Simulation summary

We ran rVV10 on fcc argon (biaxial ε∥ = +1.6%, (111) plane) and found that its cell volume per atom is 35 Å³ per atom.
We ran optB88-vdW on TiPtS2Se2 (P-3m1, trigonal) (biaxial ε∥ = -2.25%, (11-20) plane) and found that its cell volume per atom is 20 Å³ per atom.
When CuIn5S4Se4 (P-42m, tetragonal) is calculated with SevenNet-0 (machine-learned potential), the cell volume per atom is 27 Å³ per atom.
We ran PET-MAD-S 1.6 (machine-learned potential) on MgHgZn2Te4 (Amm2) and found that its cell volume per atom is 31 Å³ per atom.
When CuIn2BiSe2 (I-4m2, tetragonal) is calculated with DFT-LDA, the cell volume per atom is 28 Å³ per atom.
We ran GGA-PBEsol on Nb3Cr3C2N4 (P3m1, trigonal) and found that its cell volume per atom is 10 Å³ per atom.
We ran GAM on stannite CZGeSe (uniaxial strain ε = +1% along [110]) and found that its cell volume per atom is 24 Å³ per atom. In the lab, unstrained Cu2ZnGeSe4 (I-42m) shows a volume of 21.73 Å³/atom (diffraction).
We ran MACE-MPA-0 (machine-learned potential) on GaBiSe2 (C2/c, monoclinic) and found that its cell volume per atom is 26 Å³ per atom.
We ran r2SCAN meta-GGA on AlGeSb (P-3m1, trigonal) and found that its cell volume per atom is 28 Å³ per atom.
We ran r2SCAN meta-GGA on L12 PdCu3 (Pm-3m) (+2% uniaxial strain along [001]) and found that its cell volume per atom is 12 Å³ per atom. In experiments on unstrained PdCu3 (Pm-3m), the volume is 12.56 Å³/atom (diffraction).
We ran MACE-MPA-0 (machine-learned potential) on HfCoCu4 (F-43m, cubic) and found that its cell volume per atom is 13 Å³ per atom.
When ScPdSn2 (P4/nmm) is calculated with GGA-PBEsol, the cell volume per atom is 20 Å³ per atom.
When Cr2GaC MAX phase (P63/mmc) (+3% uniaxial strain along [0001]) is calculated with TM, the cell volume per atom is 11 Å³ per atom.
When Pb2CdSnS4 (P4mm, tetragonal) (biaxial ε∥ = +1.5%, (001) plane) is calculated with BEEF-vdW, the cell volume per atom is 27 Å³ per atom.
We ran HSEsol on Ta5Pb (Cmmm, orthorhombic) and found that its cell volume per atom is 18 Å³ per atom.
We ran DFT-LDA on CsInCl3 (Pm-3m, cubic) and found that its cell volume per atom is 29 Å³ per atom.